Crystal, Space group, Case, measured, Method, Result
δ-AuSn, "P6₃/mmc, No. 194", -, superconducting temperature 1.25 K (B8_1), isotropic Eliashberg theory in r²SCAN, superconducting critical temperature T_c from the isotropic Eliashberg equations 0.7 K
LuPdSn, "P-62m, No. 189", -, -, DFT-r2SCAN, net magnetic moment μ 0.00 μB/atom
Ba₂SbI, "R-3m, No. 166", -, -, r²SCAN+rVV10, mass density 4.81 g cm⁻³; decomposition energy (negative if stable) -26 meV atom⁻¹; cohesion energy 3.85 eV atom⁻¹
Nb₂C, "P-3m1, No. 164", -, "Nb2C (hcp, P63/mmc): resistivity 65 μΩ cm (298 K)", DFT-r2SCAN, bulk resistivity at room temperature 23.3 μΩ·cm
RbNaZnTe2, Cmc21, -, -, r²SCAN+rVV10, formation energy per atom -0.89 eV atom⁻¹
AcCBr, C2/m, -, -, r²SCAN+rVV10, minimum plasma energy over polarizations 0.12 eV; flat-surface solar absorptance 57 %; negative of the ratio of the real to the imaginary part of the permittivity at 633 nm 0.00; R(633 nm) 34 %; light transmittance τ_v of a layer of thickness 10 nm under daylight illumination 80 %; variation of reflectance R with polarisation at 633 nm 62 points
InGa₂S₃, "Cm, No. 8", -, -, DFT-r2SCAN, formation energy per atom -0.74 eV atom⁻¹
BaSn₄Te₅, "I4/m, No. 87", -, -, r²SCAN+rVV10, mean atomic volume 34.3 A^3/atom
In₃ICl₂, "Cmcm, No. 63", -, -, r²SCAN+rVV10, hole effective mass in the heaviest direction 1.66 m₀; separation ΔE between the top valence band and the next lower band at the hole band edge 0.91 eV; smallest vertical gap to the next band up among states near the conduction band edge 0.62 eV; smallest separation ΔE_min to the next band for near-edge hole states 0.64 eV; heavier-carrier mean m* 0.49 m₀
KLa₄Ti₃NbO₁₅, "P-3, No. 147", (0001) face, -, DFT-r2SCAN, γ_surf 0.87 J/m²
CsBa2Au3, P-3m1, -, -, DFT-PBE, mass density 8.04 g cm⁻³; decomposition energy (negative if stable) 81 meV atom⁻¹; cohesion energy 2.82 eV atom⁻¹; total density of states (TDOS) at E_F 0.66 per eV per atom
K2Au, Cmcm, -, -, DFT-r2SCAN, minimum plasma energy over polarizations 1.66 eV; flat-surface solar absorptance 65 %; light transmittance τ_v of a layer of thickness 200 nm under daylight illumination 15 %; ratio of the two largest principal plasma energies (smaller/larger) 0.87
KHClF, Ima2, -, -, DFT-r2SCAN, low-frequency dielectric constant 6.6
YGaGeO₅, "Pbam, No. 55", -, -, DFT-r2SCAN, hole effective mass in the heaviest direction 7.86 m₀; separation ΔE between the top valence band and the next lower band at the hole band edge 0.00 eV; smallest vertical gap to the next band up among states near the conduction band edge 0.94 eV; smallest separation ΔE_min to the next band for near-edge hole states 0.00 eV; splitting between the spin-up and spin-down conduction band minima 0.00 eV; abs(E_v↑ − E_v↓) 0.00 eV
K₄MgCl₆, "R-3c, No. 167", -, -, DD-r²SCANH, E_g^dir − E_g (DD-r2SCANH) 0.04 eV
AgAuF₄, "I4/mcm, No. 140", -, volume 15.12 Å³/atom (diffraction), r²SCAN+rVV10, mean atomic volume 14.3 A^3/atom